First-principles data

With DFT-r2SCAN, we obtain for a thin (110)-oriented layer of Pt₃Ru (about 10 Å thick ({100} on the underlying cubic axes), with Au for the outermost Pt) a net magnetic moment μ of 0.37 μB/atom.

Calculations on germanium oxide(0 0 1) [C2/m] (6.0 Å film) with DFT-HSE06 yield an electron affinity χ of 4.88 eV.

Calculations on RhY₄ [I-42d] with WC yield a density of electronic states g(E) within roughly 0.4 eV on either side of the Fermi level of 1.199 states/eV per atom.

With HISS, we obtain for an atomically thin sheet of germanium(II) iodide [R-3m] (1 layer) an average electron effective mass of 0.23 m₀.

With DFT-HSE06, we obtain for the (100) surface of Cd2HgS2Te [Imm2] (12.9 Å film) a surface energy σ of 0.24 J/m2.

Calculations on neutral Cu on the As site in CuPd₂As [Fm-3m] (32-atom cell) with DFT-HSE06 yield a density of electronic states g(E) within roughly 0.4 eV on either side of the Fermi level of 0.319 states/eV per atom.

With r2SCAN+D4, we obtain for Zn at the Ga position (next to 2 As and 2 Bi) in Ga₄As₃Bi [C2] (1 in 24) (remark: doubtful) a total magnetization of the cell of 0.250 Bohr magnetons and a largest single-site spin moment (m_max) of 0.031 Bohr magnetons.

With HISS+SOC, we obtain for PbRhZrLi(1 1 0) [F-43m] (6.9 Å film) an ionisation energy of 3.27 eV.

With AM05, we obtain for the (10-10) surface of delafossite AgAlO2 [R-3m] (5.8 Å film) (remark: doubtful: it includes the strain energy of another functional's geometry) a surface energy σ of 2.49 J/m2.

With DFT-r2SCAN, we obtain for In₉AgNi₅ [P31m] a density of electronic states g(E) within roughly 0.4 eV on either side of the Fermi level of 0.291 states/eV per atom.

With mTASK, we obtain for Pt₂Sn₂S₃Se₅ [P3m1] a density of electronic states g(E) within roughly 0.4 eV on either side of the Fermi level of 0.108 states/eV per atom.

With DFT-PBEsol, we obtain for NbHf₃CN₂(1 0 0) [I4mm] (4.5 Å film) (remark: doubtful) a density of electronic states g(E) within roughly 0.2 eV on either side of the Fermi level of 0.497 states/eV per atom.

Calculations on a neutral native Te interstitial in Sn₃TiS₆Te₂ [P3m1] (36-atom cell, from the pure elements) with DFT (LDA) (remark: doubtful: it includes the strain energy of another functional's geometry) yield an E_f of 1.11 eV.

Calculations on palladium monotelluride(11-20) [R3m] (5.5 Å film) with DFT-PBEsol yield a calculated energy band gap of 0.00 eV. Experiment gives bulk PdTe (P63/mmc) a band gap of 0 eV (a metal, no gap).

Calculations on a sheet of Sc2O2ClBr [Pmm2] (1 layer) with HISS (remark: doubtful) yield an electron affinity χ of 3.10 eV.

Calculations on AgCuSb [P4/nmm] with vdW-DF3-opt2 yield a formation energy of 0.07 eV atom⁻¹.